Computed values

MnCuSb (I-4m2, tetragonal), cadmium dopant on an antimony site, substitution level 1/8
functional: MACE-MPA-0 (machine-learned potential)
substitutional energy: 0.75 eV

ordered AlTe0.5Se0.5 (P3m1, trigonal), iodine dopant on a tellurium site (site 1 of 2), substitution level 1/8
functional: r2SCAN+D3(BJ)
cell spin magnetic moment: 1 Bohr magnetons
largest atomic spin magnetic moment: 0.061 Bohr magnetons

Pt3Se4Te2 (P3m1, trigonal), hafnium dopant on a platinum site (site 2 of 3), substitution level 1/12
functional: rev-vdW-DF2
average DOS within approximately ±0.4 eV of the Fermi level: 0.297 states/eV per atom

B33 NiZr, (001) surface, film thickness 8.0 Å
functional: SevenNet-0 (machine-learned potential)
surface energy per unit area: 1.72 J/m2

PtK4GeF12 (P-3m1, trigonal), neutral potassium vacancy (site 2 of 2), 36-atom simulation cell, with respect to the elemental phases
functional: SevenNet-0+D3(BJ) (machine-learned potential)
E_f: 5.57 eV

ScYN2 (P4/nmm, tetragonal)
functional: DFT-PBE
lowest optical phonon frequency at Γ (imaginary shown as negative): 119.3 cm-1

Sc2O3 (P-3m1), (0001) surface, 16.6 Å film
functional: DFT (LDA)
remark: doubtful: it includes the strain energy of another functional's geometry
surface energy per unit area: 0.94 J/m2

MnFe2Co3P3 (Amm2)
functional: DFT-PBEsol
calculated density: 7.584 g/cm3
average nearest-neighbor distance: 2.198 Å
cell length a: 3.407 Å
unit-cell parameter b: 9.883 Å
lattice constant c: 5.676 Å
mean bond length at the Mn site for 11-fold coordination: 2.527 Å

ordered Hf0.25Zr0.25Ti0.5Si2 (C222, orthorhombic), neutral antisite zirconium on the silicon sublattice (next to 2 Hf, 5 Si, 2 Ti and 1 Zr), 36 atoms/cell
functional: DFT-PBEsol
mean outward NN displacement Δr around the defect: 0.069 Å
greatest distance moved by any host atom: 0.195 Å

SiGe5N8 (I-4)
functional: DFT-PBEsol
m_e*: 0.26 mₑ

ordered CdTe0.75S0.25 (P-43m, cubic)
functional: Stillinger-Weber (force field)
volume: 31.5 Å³ per atom

BiGaMg4 (R-3m, rhombohedral), silver dopant on a magnesium site (10-fold site), substitution level 1/16
functional: DFT-PBE
average DOS within approximately ±0.4 eV of the Fermi level: 0.179 states/eV per atom

WMoS2Se2 (Cm), sheet, 1 layer
functional: PBE+D3(BJ)
average nearest-neighbor distance: 2.445 Å
thickness t measured between outermost atomic centres: 3.548 Å
cell length a: 3.219 Å
unit-cell parameter b: 11.14 Å

germanium (Ge) (I4/mmm, tetragonal), (101) surface, slab thickness 10.3 Å, H-passivated
functional: DFT-PBE
VBM depth below vacuum: 4.33 eV

Ca3AsBr3 (Pm-3m)
functional: DFT-PBEsol
formation enthalpy: -1.90 eV/atom

bcc indium, (110) surface, film thickness 13.2 Å
functional: DFT-PBEsol
work function Φ: 3.89 eV
experiment: In (I4/mmm): work function = 4.09 eV (polycrystal, photoelectric effect)

ordered ZnS0.4Se0.4Te0.2 (I-4m2, tetragonal)
functional: DFT-PBE
volume: 23.2 Å³ per atom

aluminum antimonide (AlSb) (F-43m, cubic), (110) surface, film thickness 17.6 Å
functional: rSCAN
VBM depth below vacuum: 5.12 eV
experiment: ionisation energy = 5.22 eV ((110) face)

CdHgSe2 (P3m1), (11-20) surface, 6.5 Å film
functional: DFT (LDA)
VBM depth below vacuum: 5.87 eV

ordered Cd0.5Mg0.5AlGaO4 (Imm2, orthorhombic)
functional: SevenNet-0 (machine-learned potential)
bulk modulus: 166 GPa

strontium zirconate (SrZrO3) (Pnma, orthorhombic), (100) surface, film thickness 8.7 Å
functional: TPSS
conduction band minimum below the vacuum level: 2.09 eV

L10 FeNi, (110) surface, film thickness 7.1 Å
functional: DFT-PBEsol
net magnetization: 1.74 μB/atom

wolframite indium niobate, titanium dopant on a niobium site, substitution level 1/4
functional: DFT (r2SCAN)
cell spin magnetic moment: 1 Bohr magnetons
largest atomic spin magnetic moment: 0.150 Bohr magnetons

Al4Ba (I4/mmm, tetragonal), zinc dopant on an aluminum site (5-fold site), substitution level 1/20
functional: WC
remark: doubtful: it includes the strain energy of another functional's geometry
substitutional energy: -0.15 eV

cubic SrTiO3 (Pm-3m), N substituting for O, 1 in 24
functional: DFT-PBE
remark: doubtful: it includes the strain energy of another functional's geometry
substitutional energy: 5.14 eV

ordered InSe0.75S0.25 (Pm, monoclinic)
functional: PBE+D3(BJ)
formation enthalpy: -0.51 eV/atom

Ag2GaAlSe4 (I-4), Cd substituting for Ga, 1 in 4
functional: DFT (LDA)
theoretical largest energy gap near the Fermi level: 0.463 eV
theoretical gap between the highest occupied and lowest unoccupied levels: 0.000 eV

Nb2WCN2 (P3m1), (11-20) surface, 7.4 Å film
functional: DFT-PBE
work function Φ: 4.20 eV

ordered Sc0.5Al0.5N (Pmmn, orthorhombic), (010) surface, film thickness 6.5 Å
functional: DFT (r2SCAN)
VBM depth below vacuum: 4.11 eV

Al2GaSb3, (11-20)-oriented film, ~9 Å thick ({110} of the parent cubic lattice)
functional: PBE+D3(BJ)
VBM depth below vacuum: 4.60 eV

NbTa2C3 (P-3m1, trigonal), (10-10) surface, film thickness 11.0 Å
functional: DFT-PBE
average DOS within approximately ±0.2 eV of the Fermi level: 0.415 states/eV per atom

iron palladium (FePd) (R-3m, rhombohedral), nickel dopant on a palladium site, Ni doping level: 6.25%
functional: DFT-PBEsol
cell length a: 2.666 Å
lattice constant c: 12.87 Å
avg. dopant–NN distance (12 neighbors): 2.615 Å
volume change per atom: -0.960 %